First-principles data

Q: What does DFT (PBE) give for CuSn<sub>4</sub> (Ccce, orthorhombic) (-1% biaxial strain in the (001) plane) (remark: doubtful)?
A: The density of states N(E) averaged over approximately E<sub>F</sub> ± 0.2 eV is 0.428 states/eV per atom.

Q: What does DFT (PBE) give for NbSi (Cmmm, orthorhombic)?
A: The density of states N(E) averaged over approximately E<sub>F</sub> ± 0.2 eV is 0.522 states/eV per atom and the average v<sub>F</sub> is 7.175 10⁵ m/s.

Q: What does DFT (PBE) give for AgIn<sub>2</sub> (I4/mmm, tetragonal)?
A: The density of states N(E) averaged over approximately E<sub>F</sub> ± 0.2 eV is 0.435 states/eV per atom and the average v<sub>F</sub> is 11.46 10⁵ m/s.

Task: estimate the DFT (PBEsol) result for AlB2-type YB2 (P6/mmm) (+1% biaxial strain in the (0001) plane).
Answer: density of states N(E) averaged over approximately E<sub>F</sub> ± 0.2 eV 0.325 states/eV per atom and average v<sub>F</sub> 6.023 10⁵ m/s

Q: What does r2SCAN meta-GGA give for Nb2CoAlS2 (Pm) (-1.5% uniaxial strain along [100])?
A: The density of states N(E) averaged over approximately E<sub>F</sub> ± 0.2 eV is 0.333 states/eV per atom.

Q: What does GFN1-xTB (tight binding) give for TaSi<sub>3</sub>C<sub>2</sub>Ge<sub>2</sub> (P3m1, trigonal)?
A: The density of states N(E) averaged over approximately E<sub>F</sub> ± 0.2 eV is 0.538 states/eV per atom.

Q: What does DFT-LDA give for Sn3Si3C2 (P3m1)?
A: The density of states N(E) averaged over approximately E<sub>F</sub> ± 0.2 eV is 0.376 states/eV per atom.

Task: estimate the r2SCAN meta-GGA result for B2 ruthenium aluminide (Pm-3m, cubic).
Answer: density of states N(E) averaged over approximately E<sub>F</sub> ± 0.2 eV 0.757 states/eV per atom and average v<sub>F</sub> 5.815 10⁵ m/s

Q: What does DFT-LDA give for Hg<sub>3</sub>GaN (Pm-3m, cubic)?
A: The density of states N(E) averaged over approximately E<sub>F</sub> ± 0.2 eV is 0.503 states/eV per atom.

Measurements on Fe (Im-3m) find an ordered moment of 2.2 μB (for Fe, neutron scattering).
Task: estimate the DFT (PBEsol) result for ferrite (iron).
Answer: density of states N(E) averaged over approximately E<sub>F</sub> ± 0.2 eV 0.964 states/eV per atom, average v<sub>F</sub> 3.993 10⁵ m/s, spin polarization near E<sub>F</sub> 47.03 % and maximum local spin moment 2.204 Bohr magnetons

Q: What does r2SCAN meta-GGA give for ordered PtPdGe<sub>0.5</sub>Si<sub>1.5</sub> (Pm, monoclinic) (-2.4% biaxial strain in the (001) plane)?
A: The density of states N(E) averaged over approximately E<sub>F</sub> ± 0.2 eV is 0.281 states/eV per atom.

Q: What does DFT (PBEsol) give for Zr<sub>5</sub>Al<sub>2</sub>C<sub>3</sub> (R-3m, rhombohedral) (+0.5% biaxial strain in the (0001) plane)?
A: The density of states N(E) averaged over approximately E<sub>F</sub> ± 0.2 eV is 0.286 states/eV per atom, the strain energy E<sub>s</sub> is 0.866 meV atom⁻¹ and the mean in-plane stress σ<sub>∥</sub> (positive = tensile) is 1.679 GPa.

Q: What does rev-vdW-DF2 give for molybdenum mononitride (I4/mmm, tetragonal)?
A: The density of states N(E) averaged over approximately E<sub>F</sub> ± 0.2 eV is 0.463 states/eV per atom, the average v<sub>F</sub> is 4.806 10⁵ m/s and the energy relative to the NiAs-type phase is 283.1 meV atom⁻¹.

Task: estimate the DFT (PBEsol) result for LiPdGa<sub>2</sub> (Fm-3m, cubic) (at 10 GPa).
Answer: density of states N(E) averaged over approximately E<sub>F</sub> ± 0.2 eV 0.206 states/eV per atom and average v<sub>F</sub> 11.09 10⁵ m/s

Task: estimate the DFT (PBEsol) result for NiCuAl<sub>2</sub> (Imm2, orthorhombic) (+1% uniaxial strain along [001], other dimensions held).
Answer: density of states N(E) averaged over approximately E<sub>F</sub> ± 0.2 eV 0.381 states/eV per atom, average v<sub>F</sub> 6.690 10⁵ m/s and strain energy E<sub>s</sub> 0.483 meV atom⁻¹

Q: What does DFT (PBEsol) give for TaVSe<sub>5</sub> (I4mm, tetragonal) (at 3 GPa)?
A: The density of states N(E) averaged over approximately E<sub>F</sub> ± 0.2 eV is 0.621 states/eV per atom.

Q: What does DFT (PBE) give for CoCu<sub>2</sub> (Fm-3m, cubic)?
A: The density of states N(E) averaged over approximately E<sub>F</sub> ± 0.2 eV is 1.509 states/eV per atom, the average v<sub>F</sub> is 1.887 10⁵ m/s, the spin polarization near E<sub>F</sub> is -76.98 % and the maximum local spin moment is 1.594 Bohr magnetons.

Q: What does DFT (PBEsol) give for Ca2Hg3Ge (R-3m)?
A: The density of states N(E) averaged over approximately E<sub>F</sub> ± 0.2 eV is 0.445 states/eV per atom.

Task: estimate the r2SCAN meta-GGA result for an atomically thin sheet of NbMoSe<sub>4</sub> (+2.25% biaxial strain in its plane).
Answer: density of states N(E) averaged over approximately E<sub>F</sub> ± 0.2 eV 0.515 states/eV per atom

Task: estimate the DFT (PBEsol) result for Nb<sub>3</sub>ZrN<sub>4</sub> (C2/m, monoclinic).
Answer: density of states N(E) averaged over approximately E<sub>F</sub> ± 0.2 eV 0.318 states/eV per atom

Task: estimate the DFT (PBE) result for CoNi<sub>3</sub>AgCd<sub>3</sub> (P4mm, tetragonal).
Answer: density of states N(E) averaged over approximately E<sub>F</sub> ± 0.2 eV 1.069 states/eV per atom, spin polarization near E<sub>F</sub> -59.31 % and maximum local spin moment 1.709 Bohr magnetons

Q: What does DFT (PBEsol) give for Pt<sub>3</sub>Ag (Cmmm, orthorhombic) (-0.5% uniaxial strain along [001])?
A: The density of states N(E) averaged over approximately E<sub>F</sub> ± 0.2 eV is 0.876 states/eV per atom, the strain energy E<sub>s</sub> is 0.350 meV atom⁻¹ and the uniaxial tensile stress (negative in compression) is -1.495 GPa.

Task: estimate the DFT-LDA result for Rh<sub>2</sub>Cu (I4/mcm, tetragonal) (+0.5% biaxial strain in the (100) plane).
Answer: density of states N(E) averaged over approximately E<sub>F</sub> ± 0.2 eV 1.769 states/eV per atom, spin polarization near E<sub>F</sub> 3.94 % and maximum local spin moment 0.616 Bohr magnetons

Q: What does r2SCAN meta-GGA give for TaWMoN3 (R3) (+4.5% biaxial strain in the (0001) plane) (remark: doubtful: the average over energy may be far from the value at the Fermi level itself, and can even change the other way)?
A: The density of states N(E) averaged over approximately E<sub>F</sub> ± 0.2 eV is 0.515 states/eV per atom.

Task: estimate the rSCAN result for V<sub>2</sub>CGe MAX phase.
Answer: density of states N(E) averaged over approximately E<sub>F</sub> ± 0.2 eV 0.607 states/eV per atom

Q: What does rev-vdW-DF2 give for 1T-titanium diselenide?
A: The density of states N(E) averaged over approximately E<sub>F</sub> ± 0.2 eV is 0.313 states/eV per atom and the average v<sub>F</sub> is 3.843 10⁵ m/s.

Q: What does PBEsol+U give for TiVO<sub>4</sub> (I-4m2, tetragonal) (started as F222)?
A: The density of states N(E) averaged over approximately E<sub>F</sub> ± 0.2 eV is 0.514 states/eV per atom, the spin polarization near E<sub>F</sub> is 100 %, the maximum local spin moment is 1.154 Bohr magnetons and the total energy with respect to the I-4m2 structure is 0.00 meV atom⁻¹.

Task: estimate the r²SCAN+rVV10 result for PtTe2 (P-3m1).
Answer: density of states N(E) averaged over approximately E<sub>F</sub> ± 0.2 eV 0.392 states/eV per atom

Q: What does DFT (PBE) give for CrTiCN (P4/mmm, tetragonal) (remark: not the ground state)?
A: The density of states N(E) averaged over approximately E<sub>F</sub> ± 0.2 eV is 0.516 states/eV per atom, the average v<sub>F</sub> is 3.206 10⁵ m/s, the spin polarization near E<sub>F</sub> is 53.87 % and the maximum local spin moment is 2.399 Bohr magnetons.

Q: What does DFT (PBE) give for Zn<sub>4</sub>Sb<sub>2</sub>S (P4/mmm, tetragonal)?
A: The density of states N(E) averaged over approximately E<sub>F</sub> ± 0.2 eV is 0.356 states/eV per atom.

Task: estimate the DFT (PBEsol) result for delta′-NbN (P63/mmc) (+2.4% biaxial strain in the (0001) plane, other dimensions held).
Answer: density of states N(E) averaged over approximately E<sub>F</sub> ± 0.2 eV 0.236 states/eV per atom, average v<sub>F</sub> 4.616 10⁵ m/s, strain energy E<sub>s</sub> 29.36 meV atom⁻¹ and mean in-plane stress σ<sub>∥</sub> (positive = tensile) 18.07 GPa

Task: estimate the r2SCAN meta-GGA result for SiNb<sub>2</sub>N<sub>3</sub> (P-3m1, trigonal) (remark: doubtful: the k-mesh, or the interpolation on it, may be too coarse).
Answer: density of states N(E) averaged over approximately E<sub>F</sub> ± 0.2 eV 0.399 states/eV per atom